[LDA] TaNbN (space group P3m1), on the lattice of TaNbC: electronic density of states near the Fermi level (within about 0.2 eV) = 0.407 states/eV per atom, average Fermi velocity = 6.128 10⁵ m/s
[PBEsol] NiAs-type chromium monotelluride (space group P63/mmc) (remark: not the ground state): electronic density of states near the Fermi level (within about 0.2 eV) = 1.202 states/eV per atom, average Fermi velocity = 3.020 10⁵ m/s, maximum spin magnetic moment on a single atom = 3.638 μB; vs measured: ordered moment = 2.45 μB (NiAs type, for Cr)
[PBE+D3(BJ)] GaAlSb2 (space group Cm): electronic density of states near the Fermi level (within about 0.2 eV) = 0.391 states/eV per atom, average Fermi velocity = 9.172 10⁵ m/s
[PBEsol] Cd2SnSe2Te (space group Imm2), constrained to the Ge2SnSe2Te lattice: electronic density of states near the Fermi level (within about 0.2 eV) = 0.232 states/eV per atom
[r²SCAN] ZrNiGe2Si2 (space group C2), on the lattice of TiNiGe2Si2: electronic density of states near the Fermi level (within about 0.2 eV) = 0.440 states/eV per atom
[PBE+U] MnZnO2 (space group Pmc21), under biaxial strain of -3% in the (001) plane (remark: doubtful): electronic density of states near the Fermi level (within about 0.2 eV) = 0.008 states/eV per atom
[LDA] PdMnTe2Se2 (space group P2/m): electronic density of states near the Fermi level (within about 0.2 eV) = 0.557 states/eV per atom, DOS spin polarization near E_F = -30.67 %, maximum spin magnetic moment on a single atom = 2.502 μB
[GFN1-xTB (tight binding)] MoZrS4 (space group Cmmm), at a pressure of 2 GPa: electronic density of states near the Fermi level (within about 0.2 eV) = 1.188 states/eV per atom
[SCAN] VPtNi (space group Imm2), +2% uniaxial deformation along [100]: electronic density of states near the Fermi level (within about 0.2 eV) = 0.754 states/eV per atom, average Fermi velocity = 3.551 10⁵ m/s
[PBE] In2HfZrSi2 (space group P-3m1), at a pressure of 2 GPa: electronic density of states near the Fermi level (within about 0.2 eV) = 0.717 states/eV per atom
[PBE+D3] LiIn2 (space group P-3m1) (remark: doubtful: the k-mesh, or the interpolation on it, may be too coarse): electronic density of states near the Fermi level (within about 0.2 eV) = 0.304 states/eV per atom, average Fermi velocity = 9.415 10⁵ m/s
[PBE] VMoN2 (space group P-6m2), +1% uniaxial deformation along [11-20]: electronic density of states near the Fermi level (within about 0.2 eV) = 0.498 states/eV per atom, average Fermi velocity = 4.036 10⁵ m/s, E_strain = 1.507 meV per atom, uniaxial stress (+ tensile, − compressive) = 5.416 GPa
[PBEsol] LuAg2In (space group Fm-3m): electronic density of states near the Fermi level (within about 0.2 eV) = 0.360 states/eV per atom, average Fermi velocity = 7.725 10⁵ m/s
[PBE] TiMo (space group Cmmm): electronic density of states near the Fermi level (within about 0.2 eV) = 1.236 states/eV per atom, average Fermi velocity = 4.316 10⁵ m/s
[PBE] SrPtIn2 (space group Cmcm), shear strain of +3% between the [001] and [100] directions: electronic density of states near the Fermi level (within about 0.2 eV) = 0.440 states/eV per atom, E_strain = 3.498 meV per atom, shear stress σ_s = 1.478 GPa
[PBEsol] vanadium diselenide (VSe2), sheet: electronic density of states near the Fermi level (within about 0.2 eV) = 0.535 states/eV per atom, DOS spin polarization near E_F = -10.92 %, maximum spin magnetic moment on a single atom = 0.639 μB
[PBEsol] L10 CoNi, at a pressure of 5 GPa: electronic density of states near the Fermi level (within about 0.2 eV) = 1.060 states/eV per atom, average Fermi velocity = 3.492 10⁵ m/s, DOS spin polarization near E_F = -73.25 %, maximum spin magnetic moment on a single atom = 1.737 μB; vs measured: CoNi (alloy, Fm-3m) at ambient pressure: ordered moment = 1.8 μB (for Co, neutron diffuse scattering)
[PBEsol] BaFe2P2I2 (space group C2/m), constrained to the BaFe2P2Br2 lattice: electronic density of states near the Fermi level (within about 0.2 eV) = 0.485 states/eV per atom, DOS spin polarization near E_F = 22.27 %, maximum spin magnetic moment on a single atom = 1.165 μB
[PBE+rVV10L] TiVO4 (space group Cmmm), constrained to the TiNbO4 lattice: electronic density of states near the Fermi level (within about 0.2 eV) = 0.512 states/eV per atom, DOS spin polarization near E_F = 99.92 %, maximum spin magnetic moment on a single atom = 0.982 μB
[LDA] Ni2GaBi (space group Pmc21), +2.4% uniaxial strain along [001], other dimensions held: electronic density of states near the Fermi level (within about 0.2 eV) = 0.372 states/eV per atom, E_strain = 3.870 meV per atom, uniaxial stress (+ tensile, − compressive) = 3.168 GPa
[PBEsol] Fe3NiB2 (space group Fmm2): electronic density of states near the Fermi level (within about 0.2 eV) = 0.853 states/eV per atom, DOS spin polarization near E_F = -15.93 %, maximum spin magnetic moment on a single atom = 1.814 μB
[PBEsol] B2 LuAu, under biaxial strain of +3% in the (001) plane (remark: doubtful: the k-mesh, or the interpolation on it, may be too coarse): electronic density of states near the Fermi level (within about 0.2 eV) = 0.503 states/eV per atom
[LDA] RuCo2Si6 (space group P-3m1), +2% biaxial strain in the (11-20) plane, other dimensions held: electronic density of states near the Fermi level (within about 0.2 eV) = 0.369 states/eV per atom, mean in-plane stress σ_∥ (positive = tensile) = 8.047 GPa
[RPBE] Pb2BiTaO6 (space group P4/mmm), constrained to the Ba2BiTaO6 lattice: electronic density of states near the Fermi level (within about 0.2 eV) = 0.110 states/eV per atom